DFT results

Within AM05, Ga3Al3P4Sb2 (Pmm2) is found to have a hole mass (harmonic mean over directions) of 0.272 m_e. Within MACE-MPA-0 (machine-learned potential), MgPdCuGa (F-43m) is found to have a shear modulus (Hill average) of 25.97 GPa, a Young's modulus (Hill average) of 71.61 GPa, an elastic constant C11 of 111.3 GPa, an elastic constant C12 of 92.22 GPa, an elastic constant C44 of 49.35 GPa and a Poisson's ratio (Hill average) of 0.379. Measurements on BeSe (F-43m) at ambient pressure find an electronic permittivity of 6.1. Within SOGGA11, zinc-blende BeSe (F-43m) (at 5 GPa) is found to have a mean electronic relative permittivity of 6.294, a long-wavelength refractive index (mean over directions) of 2.509 and a birefringence (extraordinary less ordinary index) of 0.000. Within DD-RSH-CAM, wolframite-type indium orthoniobate (at 2 GPa) is found to have a calculated smallest direct gap of 6.287 eV. AgBiOSe (P4/nmm) was studied in rMGGAC, where its mean electron mass equals 0.22 m_e. Heusler NbNi2Ga was studied in r2SCAN+SOC, where its density of states within about 0.2 eV of the Fermi level equals 0.567 states/eV per atom. WAlO4 (Cmmm) (-4.5% uniaxial strain along [001]) was studied in PET-OMat-S (machine-learned potential) (remark: doubtful: it relaxed to a cell whose proportions differ from the given one's by over 8%), where its energy relative to the unstrained cell equals 12.64 meV/atom and its uniaxial stress, positive in tension equals -8.448 GPa. AlB2-type niobium diboride (P6/mmm) (+3.6% shear strain between [11-20] and [0001]) was studied in LDA, where its lowest optical phonon at the zone centre (negative if imaginary) equals 423.3 cm⁻¹. CdIn2GeO6 (R-3) was studied in HSE06, where its calculated band gap equals 2.54 eV. ordered Sc0.5Ga0.5N (R-3m) (+0.8% uniaxial strain along [11-20]) was studied in evGW0@r2SCAN, where its calculated band gap equals 2.77 eV. Co3NiRu4 (Im-3m) (on the lattice of Co3NiMn4) was studied in r2SCAN, where its lowest optical phonon at the zone centre (negative if imaginary) equals -127.6 cm⁻¹. AuRhF4 (Cmmm) was studied in r2SCAN+D3(BJ)-ATM, where its calculated smallest direct gap equals 0.321 eV. Ba2Zn2As2O (I4/mmm) was studied in MACE-MPA-0 (machine-learned potential), where its shear modulus (Hill average) equals 18.81 GPa, its Young's modulus (Hill average) equals 47.41 GPa, its elastic constant C11 equals 66.19 GPa, its elastic constant C12 equals 52.67 GPa, its elastic constant C13 equals 13.23 GPa and its elastic constant C33 equals 38.16 GPa. Within SevenNet-l3i5 (machine-learned potential), CrCo2 (P63/mmc) is found to have a volume of 11.0 Å³/atom. In2AlN3 (I-4m2) (+1.5% biaxial strain in the (001) plane) was studied in WC, where its calculated smallest direct gap equals 0.577 eV. Within BEEF-vdW, TiNiIrAl (F-43m) (at 8 GPa) (remark: without LO-TO splitting) is found to have a top optical phonon of 329 cm-1. Within PBEsol, Zr7Cr (Cmmm) (on the lattice of Ta7Cr) is found to have a calculated band gap of 0.00 eV. Fr2NaGaCl3F3 (Fmm2) was studied in N12, where its mean electronic relative permittivity equals 2.527 and its long-wavelength refractive index (mean over directions) equals 1.590. Within r2SCAN, ordered Cs0.25K0.75H (I4/mmm) (at 1.5 GPa) is found to have a change in volume of -9.265 %. Sc2Mn2Ni3Ru (Fmmm) was studied in LDA, where its density of states within about 0.2 eV of the Fermi level equals 0.659 states/eV per atom, its spin polarisation near the Fermi level equals -9.64 % and its largest spin moment on one atom equals 3.324 μB. As measured, unstrained NiMn (L1_0, P4/mmm) has a band gap of 0 eV (a metal, no gap). B2 NiMn (+1.6% uniaxial strain along [110], other dimensions held) was studied in HSE06, where its calculated band gap equals 0.00 eV. Within r2SCAN, ZrAlGa2 (P4/mmm) (on the lattice of ZrZnGa2) is found to have a mean distance to the nearest neighbour of 2.850 Å and a mean distance from the Al site to its 12 nearest neighbours of 2.859 Å. Within SCAN, rocksalt barium monotelluride is found to have a calculated band gap of 1.98 eV. Within PET-OMat-S (machine-learned potential), Pb5ZnS5Te (Cm) is found to have a volume of 28.7 Å³/atom. Within AM05, MgTe (F-43m) (+2% uniaxial strain along [110]) is found to have an energy relative to the unstrained cell of 2.102 meV/atom and a uniaxial stress, positive in tension of 0.707 GPa. Within rev-vdW-DF2, GaSb2BAs4 (P3m1) is found to have an energy of formation of 0.24 eV/atom. Cd2Mg2S3Se (Amm2) was studied in PBEsol, where its volume equals 24.4 Å³/atom. HfZr2S2Se4 (P3m1) was studied in PET-OMAD-S+D3(BJ) (machine-learned potential), where its volume equals 21.8 Å³/atom. Within SG4, TiRh2In (Fm-3m) (on the lattice of MgRh2In) is found to have a density of states within about 0.2 eV of the Fermi level of 0.933 states/eV per atom and a mean Fermi velocity of 2.471 10⁵ m/s. Cs2LiBiCl6 (Fm-3m) was studied in r2SCAN, where its volume equals 29.8 Å³/atom. Within TPSS, Mo2Al (I4/mmm) is found to have an energy of formation of -0.14 eV/atom. Within PET-OMat-S (machine-learned potential), ZrNb2N (P4/nmm) is found to have a lowest optical phonon at the zone centre (negative if imaginary) of 77.67 cm⁻¹.